According to SevenNet-l3i5+D3(BJ) (machine-learned potential), In3ScO6 (R3) has a volume per atom of 12.7 A^3/atom.

At the GGA-PBEsol level, RuCoAl2 (P4/mmm) shows a Debye characteristic temperature from elastic data of 578.6 K.

At the LDA level, PtIr3GeSi3 (Pm) (remark: doubtful: it includes the strain energy of another functional's geometry) shows a ΔE_f of -0.66 eV per atom.

At the EAM (force field) level, TaMo (Cmmm) shows a lowest optical phonon frequency at Γ (imaginary shown as negative) of 120.9 1/cm.

At the PBE+U level, Ba3PtVO6 (R-3c) shows a ΔE_f of -2.42 eV per atom.

According to MACE-MPA-0 (machine-learned potential), PtNiGe2 (P2_1/m) has a volume per atom of 15.4 A^3/atom.

According to GGA-PBEsol, Pd2Ni2AuIn5 (Pm) (+1% biaxial strain in the (001) plane) has a maximum first-shell Ni–neighbour separation r_max of 3.106 Å and an out-of-plane strain ε_⊥ for the (001) orientation of -1.161 %.

At the PBE+D3(BJ) level, InB3N4 (Pmm2) shows a volume per atom of 11.0 A^3/atom.

According to GGA-PBEsol, Ge2Si (Imm2) (at 4 GPa) has a lattice parameter a of 3.892 Å, a unit-cell parameter b of 11.66 Å, a cell parameter along the c axis of 5.487 Å, a theoretical density of 4.626 g/cc, a mean nearest-neighbor separation of 2.369 Å and a minimum distance from Ge to its nearest neighbors of 2.360 Å.

In the lab, unstrained C (diamond, Fd-3m) shows a highest zone-centre phonon of 1332 cm⁻¹ (single crystal, Raman). According to GFN1-xTB (tight binding), C (R-3m) (-1% uniaxial deformation along [11-20]) (remark: without LO-TO splitting) has a highest optical phonon frequency at Γ of 1542 1/cm.

According to GGA-PBEsol, InGaAl2Sb4 (Pm) (-1.5% uniaxial deformation along [001]) has a volume per atom of 30.2 A^3/atom.

At the r2SCAN+rVV10 level, MoSnSe4 (P-6m2) (lattice fixed to that of MoReSe4) shows a density of states within about 0.2 eV of the Fermi energy of 0.354 states/eV per atom.

According to PBE+D3(BJ), Mo4S3Se3Te2 (P3m1) (biaxially strained by +1.6% in the (0001) plane) (remark: doubtful: the gap is so narrow that the bands may be crossed or inverted) has a calculated E_g of 0.02 eV.

At the HSE06@PBE level, InAl3Se6 (Cm) shows a calculated E_g of 1.41 eV.

At the LDA level, InAlSb2 (P-4m2) (at 2 GPa) shows a lowest optical phonon frequency at Γ (imaginary shown as negative) of 44.49 1/cm.

In the lab, unstrained GaBO3 (R-3c) shows a volume of 8.53 Å³/atom (100 K, diffraction). At the GGA-PBE level, calcite-type GaBO3 (biaxially strained by -1.5% in the (0001) plane) shows a volume per atom of 8.8 A^3/atom.

At the GGA-PBEsol level, a two-dimensional structure of PbTe shows a ΔE_f of -0.25 eV per atom.

At the PET-OMAD-S+D3(BJ) (machine-learned potential) level, HgZnSeTe (R3m) (biaxially strained by +2.4% in the (0001) plane) (remark: without LO-TO splitting) shows a highest optical phonon frequency at Γ of 214 1/cm.

At the r2SCAN+D3(BJ) level, TiSO5 (Pnma) (+1.5% [100]/[001] shear strain) (remark: doubtful) shows an electron band mass of 1.18 m0.

According to GGA-PBE, FeCoPdB (I-4) has a maximum site-projected spin moment of 2.650 μB.

At the GGA-PBEsol level, InAlB2N4 (P3m1) shows a calculated E_g^dir of 0.878 eV.

According to GGA-PBEsol, LaBiIn2O6 (P-3m1) (-2.4% biaxial strain in the (0001) plane) has an electron band mass of 0.50 m0.

According to LDA, In3GaN4 (P63mc) (-1% biaxial strain in the (10-10) plane) has an E_strained − E_unstrained of 2.491 meV/atom and a half-trace of the in-plane stress tensor (compression negative) of -2.711 GPa.

According to r²SCAN, Hf2ZrTiO8 (C222) (biaxially strained by +1.5% in the (001) plane) has an electron band mass of 1.01 m0.